Simulation summary

* Zr₄CN in No. 65, (010) plane strained biaxially by +2%: PET-OMAD-S (machine-learned potential) strain energy Es 13.72 meV/atom, average in-plane normal stress (+ tensile, − compressive) 6.758 GPa
* IrRhPt₁₀ in No. 139: PET-OMAD-S (machine-learned potential) (remark: without LO-TO splitting) ω_max(Γ) 211 cm^-1
* Ti₂Al in No. 189: EAM (force field) lowest q = 0 optical phonon frequency ν_opt (minus sign if imaginary) 99.97 cm^-1
* AgAuIn2 in P-3m1: HSE06 hybrid DFT elastic stiffness c44 32.38 GPa
* α-SnS in Pnma, +1.5% biaxial strain in the (001) plane: GW (G0W0@r²SCAN) calculated Eg^dir 1.893 eV [experiment: unstrained SnS (orthorhombic puckered-layer (Pmcn), Pnma): smallest direct gap = 1.28 eV (300 K, polarized reflection/transmission)]
* Ge₂Pb₇C in No. 160: HSE06 hybrid DFT calculated band gap Eg 0.00 eV
* RbGaGeCl6 in P312: r2SCAN meta-GGA electron effective mass m* 1.12 m0
* D03 Fe₃Ga in No. 225, P = 4 GPa: HISS (remark: doubtful: the result may have an error that comes from the set-up or the analysis) lowest q = 0 optical phonon frequency ν_opt (minus sign if imaginary) -329.5 cm^-1
* CsTiO6Br in P312: MACE-MPA-0 (machine-learned potential) lowest q = 0 optical phonon frequency ν_opt (minus sign if imaginary) 24.23 cm^-1
* GeSiC in No. 44, uniaxial strain ∥ [100]: -1.5%: GFN1-xTB (tight binding) volume 15.3 Å3/atom
* Y₂HfP₃ in No. 139: GGA-PBEsol electron-phonon resistivity at 300 K 19.9 micro-ohm cm
* alpha-LiIO₃, P = 5 GPa: RS-DDH calculated band gap Eg 5.47 eV [experiment: LiIO3 (P63) at ambient pressure: band gap = 4.37 eV (room-temperature experimental gap)]
* ZnTl2Se4 in I-4, on the lattice of ZnIn2Se4: HSE06 hybrid DFT calculated band gap Eg 1.04 eV
* Mg2HfZrPt4 in P4/mmm: PET-MAD-S 1.6 (machine-learned potential) enthalpy of formation -1.05 eV per atom
* La2ZnPtO6 in R-3: PBEsol+U electron effective mass m* 1.45 m0
* La₂AuAg₃ in No. 25, P = 2 GPa: GGA-PBEsol lowest q = 0 optical phonon frequency ν_opt (minus sign if imaginary) 56.03 cm^-1
* CsSrScI₆ in No. 149: r2SCAN meta-GGA lowest q = 0 optical phonon frequency ν_opt (minus sign if imaginary) 11.45 cm^-1, average ε∞ 3.088, n∞ (orientational average) 1.757, birefringence (ne − no) -0.110
* CaNbNO₂ in No. 108: vdW-DF3-opt1 (remark: doubtful) hole effective mass mh* harmonically averaged over directions 0.496 m0
* Zr₃Au in No. 123: r2SCAN meta-GGA Debye temperature derived from elastic moduli 268.3 K
* Ti₅Cu in No. 65: MACE-MPA-0 (machine-learned potential) (remark: doubtful: it relaxed to a cell whose proportions differ from the given one's by over 8%; without LO-TO splitting) ω_max(Γ) 206 cm^-1
* Hg₅S₃Te₂ in No. 119: Stillinger-Weber (force field) lowest q = 0 optical phonon frequency ν_opt (minus sign if imaginary) 34.64 cm^-1
* MgTe in No. 166, uniaxial strain ∥ [11-20]: -2%: r²SCAN+D3(BJ) lowest q = 0 optical phonon frequency ν_opt (minus sign if imaginary) 63.27 cm^-1
* YCuSe₂ in No. 166: PBEsol+U volume 28.3 Å3/atom
* Mg2C3 in C2/m, +1.2% uniaxial strain along [001]: DFT-LDA calculated Eg^dir 2.280 eV